compound & space group & case & lab value & functional & result \\
\hline
CoBa4O5 & No. 129 & double counting: following, kelvin: 600 & - & PBEsol+DMFT at 600 K, paramagnetic & paramagnet's gap by DMFT 1.9 eV; paramagnet's largest lasting local moment along one axis by DMFT 2.9 μB; largest instantaneous local moment along one axis by DMFT 2.90 μB \\
Li3PO4 & No. 121 & - & Li3PO4 (Pnma): volume = 9.93 Å³/atom (diffraction) & r2SCAN & volume 9.6 Å³ per atom \\